Computed values

| Formula | Space group | Case | lab value | Functional | Result |
|---|---|---|---|---|---|
| L12 ScAl3 | Pm-3m | - | shear modulus 68.4 GPa (polycrystal, ultrasonic pulse echo), Young's modulus 166 GPa (295 K), Poisson's ratio 0.201 | PET-OMat-S (machine-learned potential) | shear modulus (Hill average) 60.44 GPa; Young's modulus (Hill average) 146.0 GPa; elastic constant C11 167.6 GPa; elastic constant C12 41.36 GPa; elastic constant C44 58.72 GPa; Poisson's ratio (Hill average) 0.208 |
| Ti2CN | P4/mmm | 1 + 1 superlattice | - | DFT (PBEsol) | calculated band gap 0.00 eV |